Within r²SCAN, sodium silanide [P6_3mc] is found to have a bulk modulus B of 11 GPa.
Within PBE, Ga2Zr3N4 [R-3m] is found to have a bulk modulus B of 95 GPa.
Within r²SCAN, Dion–Jacobson layered perovskite CsBa2Ta3O10 is found to have a bulk modulus B of 98 GPa.
Ti3Co2PdSb3 [Imm2] was studied in r²SCAN, where its bulk modulus B equals 145 GPa.
Within r2SCAN+rVV10, AgSbCl [P-3m1] is found to have a bulk modulus B of 42 GPa.
Within r²SCAN, GdAu2Si2 [I4/mmm] is found to have a bulk modulus B of 125 GPa.
TlBaCl5 [C2/c] was studied in r2SCAN+rVV10, where its bulk modulus B equals 26 GPa.
Within r²SCAN, ordered Hg0.5Cd0.5O [C2/m] is found to have a bulk modulus B of 57 GPa.
Li5NiN2 [P-3m1] was studied in PBE, where its bulk modulus B equals 56 GPa.
Within r²SCAN, ScZr8In [P2_1/m] is found to have a bulk modulus B of 91 GPa.
Within PBE, C54 titanium disilicide is found to have a bulk modulus B of 142 GPa. In the lab, TiSi2 (Fddd) shows a bulk modulus of 148.9 GPa (single crystal, Hill average of Nakamura's measured elastic constants).
Cr3Ir4O14 [P42/mnm] was studied in r2SCAN+U, where its bulk modulus B equals 256 GPa.